crystal & space group & system & functional & remark & result & measured \\
\hline
Ga3PAsSb & Imm2 & (100) surface, 10.1 Å film & PET-OMat-S+D3(BJ) (machine-learned potential) & - & surface formation energy 0.75 J/m2 & - \\
MoSSe & P-6m2 & - & PBE0 & - & calculated maximum gap around the Fermi energy 1.688 eV; calculated energy gap between occupied and unoccupied states 1.688 eV & MoSSe (P3m1): optical gap = 1.68 eV (film, 1 layer, photoluminescence) \\
WZ AlAs & - & neutral As-on-Al antisite, supercell size: 36 atoms, chemical potential limit: Al-rich & PET-OMat-S (machine-learned potential) & - & formation energy 3.07 eV & - \\
ordered GaSe$_{0.5}$S$_{0.5}$ & Pmn2$_1$, no. 31 & (110) surface plane, 10.4-Å-thick slab & LDA & - & electron affinity χ 4.25 eV & - \\
A15 InNb$_3$ & - & - & TPSS & - & density of states within about 0.4 eV of the Fermi energy 1.328 states/eV per atom & - \\
LiRbS & P4/nmm, no. 129 & Cl at the S position, 1/8 substitution & PBEsol & - & substitution energy 0.16 eV & - \\
LiSe & P6$_3$/mmc, no. 194 & - & r2SCAN & - & E$_f$ -1.03 eV per atom & - \\
ordered In$_{0.2}$Al$_{0.8}$P$_{0.5}$Sb$_{0.4}$As$_{0.1}$ & Cm, no. 8 & - & PBEsol & - & hole eff. mass (directional harmonic avg.) 0.272 m₀; alloy formation enthalpy from the Cm parent compounds In$_2$Al$_8$P$_5$Sb$_5$ and In$_2$Al$_8$P$_5$As$_5$ 6.210 meV/atom & - \\
L12 Ni$_3$Pt & - & (111) surface plane, 4.2-Å-thick slab & LDA & doubtful & magnetic moment per atom 0.63 μB/atom & - \\
Ni & - & (001) film, about 9 Å thick, with Ru for the outermost Ni & PBE & - & magnetic moment per atom 0.22 μB/atom & - \\
Al$_2$AsPO$_8$ & I$\bar{4}$, no. 82 & - & PBEsol & - & alloy formation enthalpy from the I$\bar{4}$ parent compounds AlAsO$_4$ and AlPO$_4$ 1.360 meV/atom & - \\
LiBr & I4/mmm, no. 139 & neutral Br vacancy, Br-rich chemical potentials, 32 atoms per supercell, biaxial ε$_∥$ = +2% in (001) & PBEsol & - & formation energy 4.24 eV & - \\
ordered W$_{0.5}$Mo$_{0.5}$STe & P3m1, no. 156 & neutral Mo vacancy (next to 3 S and 3 Te), 36-atom supercell, elemental reference states & PBEsol & doubtful: it includes the strain energy of another functional's geometry & formation energy 3.63 eV & - \\
PdNi$_3$Ir$_4$Ge$_3$Si$_5$ & Pm, no. 6 & - & r2SCAN & - & E$_f$ -0.51 eV per atom & - \\
AgAl & P3m1 & neutral H interstitial, 32-atom cell & PBEsol & - & density of states within about 0.4 eV of the Fermi energy 0.331 states/eV per atom & - \\
alpha-GeSe & - & 2D sheet, 1-layer & rev-vdW-DF2 & - & mean nearest-neighbour distance 2.544 angstrom; height difference Δz between the highest and lowest atoms 2.586 angstrom; lattice parameter a 3.953 angstrom; b 4.255 angstrom & - \\
La3Sn & Pm-3m & Al substituting for Sn, 1 in 8 & PW91 & - & density of states within about 0.4 eV of the Fermi energy 1.230 states/eV per atom & - \\
Hg7SeSTe5 & Cm & - & PBE & doubtful: it includes the strain energy of another functional's geometry & alloy formation enthalpy from the Cm parent compounds Hg$_7$S$_2$Te$_5$ and Hg$_7$Se$_2$Te$_5$ 0.101 meV/atom & - \\
InSbSe$_3$ & - & neutral Se vacancy (next to 3 Sb) in a sheet, cell size N$_{atoms}$ = 35 & r2SCAN & doubtful & electron affinity χ 5.13 eV & - \\
ordered TaAs$_{0.5}$P$_{0.5}$ & Imm2, no. 44 & (010) surface plane, 5.1-Å-thick slab & PBEsol & - & density of states within about 0.2 eV of the Fermi energy 0.940 states/eV per atom & - \\
ZrGa2-type Al$_2$Ti & - & - & EAM (force field) & - & atomic volume 16.6 Å³ per atom & volume = 16.09 Å³/atom (diffraction) \\
Al$_2$MnO$_4$ spinel & Fd$\bar{3}$m, no. 227 & - & LDA+U & - & calculated maximum gap around the Fermi energy 3.217 eV; calculated energy gap between occupied and unoccupied states 3.217 eV & - \\
NbTa$_2$N$_3$ & Amm2, no. 38 & (010) surface plane, 4.4-Å-thick slab & r2SCAN & doubtful: it includes the strain energy of another functional's geometry & surface formation energy 3.42 J/m2 & - \\
BaFe2PbO6 & P4/mmm & F substituting for O (6-fold site), 8.33% F & PBE+U & - & density of states within about 0.4 eV of the Fermi energy 0.205 states/eV per atom; spin polarization around the Fermi energy 58.02 %; cell spin magnetic moment 17.03 μ_B; largest on-site spin moment 3.863 μ_B & - \\